| Crystal | Symmetry | Case | Functional | Remark | Calculated minimum direct band gap [eV] | measured |
|---|---|---|---|---|---|---|
| rhombohedral tetraaluminium tricarbide | - | under uniaxial strain of -1.5% in the [1-100] direction | DD-r2SCANH | - | 3.122 | - |
| trimagnesium dinitride | P6_3/mmc | (0001) plane strained biaxially by -1.5% | TPSS | - | 1.541 | unstrained Mg3N2 (Ia-3): band gap = 2.8 eV |
| PtHf3S3Se5 | P3m1 | (0001) biaxial strain, ε_∥ = +2%, ε_⊥ = 0 | HSE | - | 1.631 | - |
| Li2CdSnSe4 | I-42m | - | vdW-DF-cx | - | 1.126 | Li2CdSnSe4 (Pna21): band gap = 2.2 eV (powder, diffuse reflectance) |
| Mg2Hg2ZnSe5 | R3m | - | DD-r2SCANH | - | 1.428 | - |
| barium silicide | P4_332 | (111) plane strained biaxially by +1% | r²SCAN | - | 0.184 | BaSi2 (Pnma): smallest direct gap = 1.39 eV (film, 500 nm, 295 K, direct absorption edge from photocurrent spectrum) |
| strontium thioaluminate | I422 | in the BaAl2S4 lattice | HISS | - | 5.418 | - |
| NbLa2AsO8 | I-4m2 | (100) plane strained biaxially by +2% | revM11 | - | 11.57 | - |
| InAl4BiSb4 | Cm | - | r²SCAN | - | 1.149 | - |
| PbCdCu2S2Se2 | Fmm2 | - | HISS | doubtful | 0.648 | - |
| silver gallium diselenide | P4_2/m | in the AuGaSe2 lattice | DD-PBE0 | - | 3.938 | unstrained AgGaSe2 (chalcopyrite, I-42d): band gap = 1.82 eV |
| CaYNO | P4/mmm | - | BLYP | - | 0.889 | - |
| SnCdCl6 | R-3 | - | r²SCAN | - | 2.521 | - |
| ordered Cd0.2Zn0.8Se | R3m | (0001) plane strained biaxially by -0.75% | GGA-PBEsol | - | 0.797 | Cd0.2Zn0.8Se (alloy, zincblende, F-43m): band gap = 2.37 eV (film, 300 K, spectroscopic ellipsometry) |
| Mg2SrP2 | I4/mmm | - | GGA-PBEsol | - | 1.211 | - |
| digallium pentatelluride | I4/m | under uniaxial strain of +2.4% in the [001] direction | HSE | - | 1.667 | Ga2Te5 (I4/m): smallest direct gap = 1.36 eV (film, optical absorption corrected for scattering) |
| chalcopyrite zinc silicon diarsenide | - | - | HSE | - | 1.823 | smallest direct gap = 2.13 eV (chalcopyrite, 298 K) |
| ordered AlP0.6As0.4 | R3m | (0001) plane strained biaxially by -2.4% | HSE | - | 3.001 | - |
| Al2GaN3 | P3m1 | - | r²SCAN | - | 3.538 | Al2GaN3 (alloy, P63mc): band gap = 4.87 eV (film, optical transmittance and reflectance) |
| Cs4SiGeS6 | Cm | external pressure of 4 GPa | DD-r2SCANH | - | 4.891 | - |
| BiNa7O6 | R3 | - | HSE | - | 2.880 | - |
| CdZn2BeTe4 | P-42m | - | TM | - | 1.652 | - |
| Al5Ga2P4Sb3 | R3m | - | HSE | - | 0.514 | - |
| SbBr3 | P-1 | at 1 GPa | HSE06+D3(BJ) | - | 3.254 | - |
| ScAuO2 | P63/mmc | +0.5% biaxial strain in the (0001) plane | HSE | - | 3.014 | - |
| Sn2Mg2P3As | C2 | (001) plane strained biaxially by +0.75% | SOGGA | - | 1.081 | - |
| ordered ReS1.5Se0.5 | Pm | - | HSE06+D3(BJ) | doubtful | 1.198 | - |
| tin monocarbide | R3m | - | DD-r2SCANH | - | 1.592 | - |
| h-BN | P63/mmc | +0.75% uniaxial strain along [1-100] | HSE | - | 5.989 | BN (hexagonal (layered), P63/mmc): smallest direct gap = 6.42 eV (film, 300 K, photocurrent excitation spectroscopy) |
| ordered AlP0.75Sb0.25 | R3m | - | r²SCAN | - | 1.150 | - |
| Ge3Si | P3m1 | -1% biaxial strain in the (0001) plane | HSE | - | 0.750 | - |
| RhAgRb2F6 | Fm-3m | - | LDA | - | 1.315 | - |